Ba₂Lu₂Mn₄O₁₁ [Cmmm]
functional: PBE+U
volume per atom: 12.5 Å^3/atom

Mg₃ZnO₄ [Pm3̄m], +1.2% shear strain between [001] and [110]
functional: PBE
strain energy: 0.541 meV/atom
τ: 1.500 GPa

ZrGeO₄ [Cmmm]
functional: r²SCAN
volume per atom: 11.2 Å^3/atom
experiment: ZrGeO4 (I41/a): volume = 10.41 Å³/atom (diffraction)

VC [Fm3̄m], on the lattice of TiC
functional: PET-OMAD-S (machine-learned potential)
remark: without LO-TO splitting
highest-frequency Γ mode without LO–TO splitting: 441 cm^-1

RbPF6 [R-3]
functional: LDA
remark: doubtful: it includes the strain energy of another functional's geometry
ΔEf: -3.04 eV/atom

RbInTe2 [I4/mcm]
functional: PET-MAD-S 1.6 (machine-learned potential)
volume per atom: 37.2 Å^3/atom

Mn₃Ni₃Cd₂C₂ [P4mm]
functional: PBE
volume per atom: 12.0 Å^3/atom

hexagonal delafossite CuScO₂, -2% biaxial strain in the (0001) plane
functional: PBEsol
remark: doubtful
reciprocal of the direction-averaged inverse hole effective mass: 1.609 m_e
average in-plane normal stress (+ tensile, − compressive): -5.139 GPa

Mn₂SSe [R3̄m], +2.4% biaxial strain in the (11-20) plane
functional: MACE-MPA-0 (machine-learned potential)
remark: not the ground state
volume per atom: 19.1 Å^3/atom

Sn₂PbSeTe₂ [P3m1]
functional: PET-OMat-S (machine-learned potential)
bulk modulus B: 29 GPa

BaCa2MnAs3 [Pnma]
functional: PBE
net spin moment: 0.57 μB per atom

TiCuAl [I4mm], on the lattice of NiCuAl
functional: PBEsol
bulk modulus B: 261 GPa

Sr₂GaSbO₆ [P4/mcc]
functional: vdW-DF-cx
remark: doubtful: it includes the strain energy of another functional's geometry
energy relative to the I4/m ordering: 33.24 meV/atom

cubic ReO₃, at 10 GPa
functional: SCAN
remark: doubtful
D(E) averaged from about 0.2 eV below to about 0.2 eV above EF: 0.201 states/eV per atom

Pb₂SSe [P4/mmm], +1.2% biaxial strain in the (110) plane
functional: HSE06
calculated VBM–CBM gap: 0.57 eV
experiment: unstrained PbS0.5Se0.5 (alloy, Fm-3m): band gap = 0.33 eV (300 K)

In3GaAl4O12 [R3], at 10 GPa
functional: PBEsol
length of lattice vector a: 5.020 Å
lattice parameter c: 26.07 Å
theoretical density: 6.251 g/cc
average nearest-neighbor distance: 1.895 Å
smallest first-neighbour distance of oxygen: 1.845 Å
longest O–neighbour distance in the first coordination sphere: 2.257 Å

Fe₂CoNiB₂ [Cm]
functional: SevenNet-0 (machine-learned potential)
volume per atom: 8.9 Å^3/atom

BaCaYAsO₆ [F4̄3m]
functional: PBE
volume per atom: 13.6 Å^3/atom

SnGe₃Se₃Te [Pm]
functional: HSE06
calculated lowest direct band-gap energy E_dir: 1.030 eV

Na3As-type Na₃Sb, +0.8% biaxial strain in the (0001) plane
functional: RPBE
volume per atom: 31.5 Å^3/atom
experiment: unstrained Na3Sb (P63/mmc): volume = 29.48 Å³/atom (diffraction)

NiCu [P6̄m2]
functional: SevenNet-l3i5 (machine-learned potential)
volume per atom: 11.3 Å^3/atom

HfCoB₂ [I4̄m2]
functional: PBE
D(E) averaged from about 0.2 eV below to about 0.2 eV above EF: 0.705 states/eV per atom

CuGaO₂ [P3m1]
functional: SevenNet-l3i5 (machine-learned potential)
bulk modulus B: 114 GPa
experiment: CuGaO2 (delafossite, R-3m): bulk modulus = 202 GPa (powder)

AlN, 2D sheet, +0.8% biaxial strain in its plane
functional: PET-OMat-S (machine-learned potential)
lowest zone-center optical phonon frequency (negative if imaginary): 386.2 cm^-1